Computed values

compound; space group; system; method; remark; highest-frequency Γ mode without LO–TO splitting [1/cm]; experimental value
CdO; Fm-3m; -0.8% uniaxial strain along [001]; PET-OMat-S (machine-learned potential); without LO-TO splitting; 253; unstrained CdO (rocksalt, Fm-3m): highest zone-centre phonon = 262 cm⁻¹ (infrared measurements)